DFT-r2SCAN gives CsLiZnTe2 (I-4m2) a lattice parameter along the a axis of 4.487 Å, a lattice parameter c of 15.72 Å, a ρ_calc of 4.830 g/cc and an average nearest-neighbor distance of 2.979 Å.
DFT-r2SCAN predicts that AgTi (Pmma) (+1.2% (010) biaxial strain) has a lattice parameter along the a axis of 4.715 Å, a cell parameter along the b axis of 2.867 Å, a lattice parameter c of 5.131 Å, a ρ_calc of 7.456 g/cc, an average nearest-neighbor distance of 2.867 Å and a distance from silver to the closest atom in its first coordination shell of 2.867 Å.
DFT-HSE06 predicts that B5N2P2As (I-4m2) (-3% uniaxial strain along [001]) has a lattice parameter along the a axis of 3.010 Å, a lattice parameter c of 20.62 Å, a ρ_calc of 3.892 g/cc, an average nearest-neighbor distance of 1.785 Å, a distance from arsenic to the closest atom in its first coordination shell of 1.959 Å and a d_max from As to its first coordination shell of 1.959 Å.
When HfO2 (tetragonal, P42/nmc) at ambient pressure is measured, the density is 10 g/cm³. DFT-r2SCAN predicts that anatase HfO₂ (under 3 GPa pressure) has a lattice parameter along the a axis of 3.965 Å, a lattice parameter c of 10.39 Å, a ρ_calc of 8.555 g/cc, an average nearest-neighbor distance of 2.041 Å, a distance from hafnium to the closest atom in its first coordination shell of 2.041 Å and a d_max from Hf to its first coordination shell of 2.112 Å.
Experimentally, unstrained CoTa2 (I4/mcm) has a = 6.116, c = 4.969 Å (diffraction). DFT-r2SCAN predicts that CoTa₂ (I4/mcm) (+2% (110) biaxial strain) has a lattice parameter along the a axis of 6.073 Å, a lattice parameter c of 5.065 Å, a ρ_calc of 14.98 g/cc, an average nearest-neighbor distance of 2.581 Å, a distance from cobalt to the closest atom in its first coordination shell of 2.533 Å and a d_max from Co to its first coordination shell of 2.635 Å.
Experimentally, In2O3 (Pbcn) has a = 7.929, b = 5.482, c = 5.59 Å (powder, on the paper's own axes). Experimentally, unstrained In2O3 (phase not stated) has a density of 7.179 g/cm³ (cubic). DFT-r2SCAN predicts that Rh2O3(II)-type In₂O₃ (under uniaxial strain of +0.75% in the [010] direction) has a lattice parameter along the a axis of 7.950 Å, a cell parameter along the b axis of 5.557 Å, a lattice parameter c of 5.601 Å, a ρ_calc of 7.451 g/cc, an average nearest-neighbor distance of 2.143 Å and a distance from oxygen to the closest atom in its first coordination shell of 2.137 Å.
DFT-r2SCAN predicts that MgSc2Pd3 (P4/mmm) (+1.2% uniaxial strain along [110]) has a lattice parameter along the a axis of 3.291 Å, a lattice parameter c of 9.580 Å, a ρ_calc of 6.938 g/cc, an average nearest-neighbor distance of 2.801 Å, a distance from magnesium to the closest atom in its first coordination shell of 2.790 Å and a d_max from Mg to its first coordination shell of 3.291 Å.
DFT-r2SCAN gives TiZrHf₂N₄ (P6̄m2) a lattice parameter along the a axis of 3.108 Å, a lattice parameter c of 10.74 Å, a ρ_calc of 10.21 g/cc and an average nearest-neighbor distance of 2.231 Å.
DFT-r2SCAN predicts that Al₃Rh₂ (I4/mmm) has a lattice parameter along the a axis of 3.100 Å, a lattice parameter c of 14.26 Å, a ρ_calc of 6.948 g/cc, an average nearest-neighbor distance of 2.559 Å and a mean interatomic distance between rhodium and its 8 nearest neighbouring atoms of 2.595 Å.
DFT-r2SCAN predicts that AgAuZr₄ (P4/mmm) has a lattice parameter along the a axis of 3.282 Å, a lattice parameter c of 11.82 Å, a ρ_calc of 8.733 g/cc and an average nearest-neighbor distance of 3.003 Å.
When TiAl (Pmma) is measured, b = 2.8, c = 4.9 Å (selected-area electron diffraction, on the paper's own axes). When TiAl (P4/mmm) is measured, the density is 3.91 g/cm³. DFT-r2SCAN gives TiAl (Pmma) a lattice parameter along the a axis of 4.610 Å, a cell parameter along the b axis of 2.855 Å, a lattice parameter c of 4.869 Å, a ρ_calc of 3.879 g/cc and an average nearest-neighbor distance of 2.797 Å.
DFT-r2SCAN gives Sr2Zn4AlInSi2 (C2) a lattice parameter along the a axis of 6.065 Å, a cell parameter along the b axis of 11.10 Å, a lattice parameter c of 6.051 Å, a ρ_calc of 5.174 g/cc, an average nearest-neighbor distance of 2.681 Å and a ∠(a, c) of the conventional cell of 90.74 °.
DFT-r2SCAN gives TiSiC₂ (P4̄m2) (under 15 GPa pressure) a lattice parameter along the a axis of 3.116 Å, a lattice parameter c of 4.521 Å, a ρ_calc of 3.783 g/cc, an average nearest-neighbor distance of 1.897 Å, a distance from silicon to the closest atom in its first coordination shell of 1.867 Å and a d_max from Si to its first coordination shell of 1.867 Å.
DFT-HSE06 gives GaAlIn₄N₆ (Pm) (under uniaxial strain of -1% in the [100] direction) a lattice parameter along the a axis of 5.833 Å, a cell parameter along the b axis of 3.396 Å, a lattice parameter c of 8.330 Å, a ρ_calc of 6.441 g/cc, an average nearest-neighbor distance of 2.012 Å and a distance from nitrogen to the closest atom in its first coordination shell of 1.903 Å.
DFT-r2SCAN gives GaMnV (I4mm) (under uniaxial strain of +0.75% in the [001] direction) a lattice parameter along the a axis of 2.960 Å, a lattice parameter c of 8.584 Å, a ρ_calc of 7.754 g/cc, an average nearest-neighbor distance of 2.458 Å, a distance from gallium to the closest atom in its first coordination shell of 2.584 Å and a d_max from Ga to its first coordination shell of 2.960 Å.
DFT-r2SCAN gives CuPbBi (F-43m) (at 3 GPa) a lattice parameter along the a axis of 6.658 Å, a ρ_calc of 10.80 g/cc, an average nearest-neighbor distance of 2.883 Å and a mean distance d_avg of the 4 nearest atoms from the Pb site of 2.883 Å.
DFT-r2SCAN gives InGa3AlSb5 (R3m) (-1% biaxial strain in the (0001) plane) a lattice parameter along the a axis of 4.360 Å, a lattice parameter c of 54.24 Å, a ρ_calc of 5.354 g/cc, an average nearest-neighbor distance of 2.667 Å, a distance from aluminum to the closest atom in its first coordination shell of 2.668 Å and a d_max from Al to its first coordination shell of 2.676 Å.
r²SCAN+D3(BJ) predicts that TiHf₂S₅Se (Cm) (under uniaxial strain of +1.5% in the [100] direction) has a lattice parameter along the a axis of 13.44 Å, a cell parameter along the b axis of 3.581 Å, a lattice parameter c of 8.567 Å, a ρ_calc of 5.402 g/cc, an average nearest-neighbor distance of 2.495 Å and a distance from selenium to the closest atom in its first coordination shell of 2.581 Å.
DFT-r2SCAN predicts that In₂CdGeSbAs₃ (Cm) (under uniaxial strain of +1.5% in the [010] direction) has a lattice parameter along the a axis of 8.710 Å, a cell parameter along the b axis of 8.848 Å, a lattice parameter c of 7.327 Å, a ρ_calc of 5.526 g/cc, an average nearest-neighbor distance of 2.553 Å and a distance from antimony to the closest atom in its first coordination shell of 2.629 Å.
DFT-r2SCAN predicts that NiFe₂W (P4/mmm) has a lattice parameter along the a axis of 3.600 Å, a lattice parameter c of 3.660 Å, a ρ_calc of 12.40 g/cc, an average nearest-neighbor distance of 2.546 Å, a distance from tungsten to the closest atom in its first coordination shell of 2.546 Å and a d_max from W to its first coordination shell of 2.567 Å.
DFT-r2SCAN gives Ta4NbCN4 (P3m1) a lattice parameter along the a axis of 2.960 Å, a lattice parameter c of 14.38 Å, a ρ_calc of 13.46 g/cc and an average nearest-neighbor distance of 2.218 Å.
DFT-r2SCAN predicts that NbRhCoZn (I-4m2) (at 20 GPa) has a lattice parameter along the a axis of 3.890 Å, a lattice parameter c of 6.674 Å, a ρ_calc of 10.53 g/cc, an average nearest-neighbor distance of 2.563 Å and a mean distance d_avg of the 12 nearest atoms from the Nb site of 2.625 Å.
DFT-r2SCAN predicts that AlGa₂AsSb₂ (P3m1) has a lattice parameter along the a axis of 4.246 Å, a lattice parameter c of 10.38 Å, a ρ_calc of 4.967 g/cc and an average nearest-neighbor distance of 2.559 Å.
DFT-r2SCAN gives AlIn₅P₃As₃ (P3m1) a lattice parameter along the a axis of 4.196 Å, a lattice parameter c of 20.57 Å, a ρ_calc of 4.865 g/cc and an average nearest-neighbor distance of 2.544 Å.